DFT results

PET-MAD-S 1.6 (machine-learned potential) predicts that AlB3N2P2 [Pmm2] (remark: without LO-TO splitting) has a highest zone-center phonon frequency of 1301 cm⁻¹.

HSE06 gives Ca₂Cu₃Ga [R-3m] (remark: without LO-TO splitting) a highest zone-center phonon frequency of 212 cm⁻¹.

r2SCAN gives Mg₃PtAu₂ [P4/mmm] (remark: without LO-TO splitting) a highest zone-center phonon frequency of 297 cm⁻¹.

PET-OMat-S (machine-learned potential) predicts that NpB2Si [R-3m] (remark: without LO-TO splitting) has a highest zone-center phonon frequency of 857 cm⁻¹.

PET-OMat-S (machine-learned potential) predicts that Ba₂VO₄ [I4/mmm] (remark: without LO-TO splitting) has a highest zone-center phonon frequency of 549 cm⁻¹.

LDA gives epsilon-FeSi [P213] (at 4 GPa) (remark: without LO-TO splitting) a highest zone-center phonon frequency of 506 cm⁻¹. Measurements on FeSi (cubic B20, P213) at ambient pressure find a highest zone-centre phonon of 454 cm⁻¹ (single crystal, 4 K, far-infrared reflectivity).

PBEsol gives Rb2Sn2O3 [R-3m] (remark: without LO-TO splitting) a highest zone-center phonon frequency of 674 cm⁻¹.

EAM (force field) gives Mg2NiCu3 [R-3m] (remark: without LO-TO splitting) a highest zone-center phonon frequency of 290 cm⁻¹.

PBEsol gives YNi4SnAl2 [R-3m] (remark: without LO-TO splitting) a highest zone-center phonon frequency of 357 cm⁻¹.

MACE-MPA-0 (machine-learned potential) gives Ni₇Pd₂ [P-31m] (remark: without LO-TO splitting) a highest zone-center phonon frequency of 255 cm⁻¹.

PET-OMat-S (machine-learned potential) gives Ru₄CoCu₃Al₈ [Amm2] (remark: without LO-TO splitting) a highest zone-center phonon frequency of 394 cm⁻¹.

PBEsol predicts that Eu₂Pt₆Si [C2/m] (remark: without LO-TO splitting) has a highest zone-center phonon frequency of 403 cm⁻¹.

GFN1-xTB (tight binding) gives ordered MoS₀.₅Se₁.₅ [P3m1] ((0001) plane strained biaxially by -1.5%) (remark: doubtful: it relaxed to a cell whose proportions differ from the given one's by over 8%; without LO-TO splitting) a highest zone-center phonon frequency of 366 cm⁻¹.

r2SCAN predicts that BaPd₃Ni₂ [P6/mmm] (remark: without LO-TO splitting) has a highest zone-center phonon frequency of 253 cm⁻¹.

EAM (force field) predicts that Fe₂PtNi₉ [Cmmm] (remark: without LO-TO splitting) has a highest zone-center phonon frequency of 312 cm⁻¹.

MACE-MPA-0 (machine-learned potential) gives CoLa2MnO6 [R-3] (remark: without LO-TO splitting) a highest zone-center phonon frequency of 529 cm⁻¹. Experiment gives CoLa2MnO6 (P21/c) a highest zone-centre phonon of 646 cm⁻¹ (polycrystal, 300 K, Raman).

PET-OMat-S (machine-learned potential) gives Sc₂ZrTaN₄ [P2/m] (remark: without LO-TO splitting) a highest zone-center phonon frequency of 564 cm⁻¹.

PBEsol predicts that V₃Co₂ [C2/c] (remark: without LO-TO splitting) has a highest zone-center phonon frequency of 305 cm⁻¹.

SevenNet-l3i5 (machine-learned potential) gives TaTe₃Se [Ama2] (remark: without LO-TO splitting) a highest zone-center phonon frequency of 175 cm⁻¹.

PBEsol predicts that ZrSi₅C₆ [P-4m2] (remark: without LO-TO splitting) has a highest zone-center phonon frequency of 872 cm⁻¹.

LDA predicts that Li₂CdTl [F-43m] (remark: without LO-TO splitting) has a highest zone-center phonon frequency of 312 cm⁻¹.

EAM (force field) gives Ta₃FePt [Cmme] (remark: without LO-TO splitting) a highest zone-center phonon frequency of 210 cm⁻¹.

PET-OMat-S (machine-learned potential) gives ZrTi₃Pt₄In₂Sb₂ [C2] (remark: without LO-TO splitting) a highest zone-center phonon frequency of 249 cm⁻¹.

r2SCAN+D3(BJ) gives C₆H₁₀N₂₂O₄ [P-1] (P = 1.5 GPa) (remark: without LO-TO splitting) a highest zone-center phonon frequency of 3582 cm⁻¹. As measured, C6H10N22O4 (P-1) at ambient pressure has a highest zone-centre phonon of 3417 cm⁻¹ (infrared).

PET-OMAD-S (machine-learned potential) gives AuCu₂Al [F-43m] (remark: without LO-TO splitting) a highest zone-center phonon frequency of 256 cm⁻¹.

PBEsol+D3(BJ) predicts that LuOH [F-43m] (remark: without LO-TO splitting) has a highest zone-center phonon frequency of 1136 cm⁻¹.

PET-OMAD-S (machine-learned potential) predicts that YAgCd [C2/m] (remark: without LO-TO splitting) has a highest zone-center phonon frequency of 182 cm⁻¹.

rVV10 gives C₄₀H₆₀N₂O₆ [P-1] (P = 1 GPa) (remark: without LO-TO splitting) a highest zone-center phonon frequency of 3162 cm⁻¹.

HSE06 predicts that neptunium [P4/nmm] ((001) plane strained biaxially by +3.6%) (remark: without LO-TO splitting) has a highest zone-center phonon frequency of 120 cm⁻¹.

r2SCAN gives Co2CuSn [Fm-3m] (remark: without LO-TO splitting) a highest zone-center phonon frequency of 251 cm⁻¹.

SevenNet-l3i5 (machine-learned potential) gives TaNbMn [Imma] (remark: without LO-TO splitting) a highest zone-center phonon frequency of 286 cm⁻¹.

PBEsol gives CdHg₅S₅Se [P3m1] (remark: without LO-TO splitting) a highest zone-center phonon frequency of 285 cm⁻¹.